DFT results

DFT-PBE predicts that SrMnNi2Au2 [Pnma] has a unit-cell edge length a of 12.29 Å, a unit-cell parameter b of 5.210 Å and a unit-cell parameter c of 7.147 Å.
HSE06@PBE predicts that ordered Mg0.375Zn0.625O [#156] (+4.5% shear deformation between [11-20] and [0001]) has a theoretical bandgap of 3.13 eV.
PBE+U gives BiCr3F12 [#229] a unit-cell edge length a of 8.144 Å.
DFT-PBEsol gives AuCo2BiO4 [#12] (under biaxial strain of -3% in the (001) plane) a theoretical bandgap of 0.00 eV.
DFT-PBEsol predicts that Sr2TiRuO6 [I4/m] (on the lattice of Sr2HfRuO6) has a N(E) within ~0.2 eV of E_F of 0.273 states/eV per atom, a DOS spin polarization near E_F of -70.46 % and a maximum atom-resolved spin moment of 1.359 μB.
rev-vdW-DF2 gives Re2SSe2Te [#156] a volume per atom of 20.6 Å3/atom.
MS2 gives simple cubic Bi a theoretical bandgap of 0.00 eV. In the lab, Bi (phase not stated) shows a band gap of 0.8 eV (monolayer, planar honeycomb bonded to SiC(0001), topologically nontrivial gap).
mBJ predicts that MgSnZn2O4 [#111] (+1.6% axial strain along [001] at fixed cross-section) (remark: doubtful) has a directionally averaged hole effective mass (harmonic mean) of 2.003 m₀.
PET-MAD-S 1.6 (machine-learned potential) gives SrSiN2 [#129] a C44 of 90.52 GPa.
DFT-PBE predicts that γ-Si3N4 has a theoretical bandgap of 3.33 eV. In the lab, it shows a band gap of 4.8 eV (c (cubic)).
WC predicts that fcc Co has a N(E) within ~0.2 eV of E_F of 1.124 states/eV per atom, an average band velocity magnitude at E_F of 3.855 10⁵ m/s, a DOS spin polarization near E_F of -73.13 % and a maximum atom-resolved spin moment of 1.691 μB. Experimentally, Co (cubic close-packed (fcc), nanocrystalline, Fm-3m) has an ordered moment of 1.8 μB (film, 21.6 nm, for Co, 300 K, SQUID magnetometry).
DFT (LDA) predicts that AgLiS [#63] has a polycrystalline shear wave velocity of 1.421 km/s and a Debye temperature derived from elastic moduli of 184.2 K.